Simulation summary

Formula & Symmetry & System & Theory & Remark & Valence band maximum below the vacuum level [eV] & experiment \\
\hline
I-Cu2WS4 & - & 2D form, 3 monolayers & LDA & - & 5.78 & - \\
monoclinic La2SO6 & No. 15 & (001)-oriented surface, d_slab = 4.0 Å & PBE & - & 5.13 & - \\
monoclinic YNbO4 & No. 13 & (001)-oriented surface, d_slab = 5.3 Å & PBE & - & 6.98 & - \\
Bi5SbTe2Se7 & - & 2D form & LDA & - & 5.84 & - \\
rhombohedral LaAlH6 & No. 166 & (11-20)-oriented surface, d_slab = 12.9 Å & r2SCAN & - & 5.65 & - \\
Na2HgO2 & - & film, in (110) orientation,, ~7 Å thick & HSE06 & - & 5.84 & - \\
wurtzite AgBr & - & (11-20)-oriented surface, d_slab = 13.1 Å & PBE0+D3(BJ) & - & 7.39 & AgBr (Fm-3m): ionisation energy 6 eV (photoemission threshold) \\
Hf3S4Se2 & - & sheet & HSE03 & doubtful & 6.33 & - \\
GaGeTe & - & 2D form & RPBE & - & 4.93 & - \\
monoclinic ordered Ga0.5Al0.5As & No. 8 & (010)-oriented surface, d_slab = 10.1 Å & HSE06@PBE & - & 5.51 & - \\
orthorhombic GeSe & - & 2D form, 1L & HSE06@PBE & - & 4.68 & GeSe (orthorhombic (GeS-type, Pnma)): ionisation energy 5.47 eV (photoemission) \\
trigonal ordered Sn0.25Ge0.75 & No. 156 & (11-20)-oriented surface, H-terminated 6.2 Å slab & rSCAN & - & 5.20 & - \\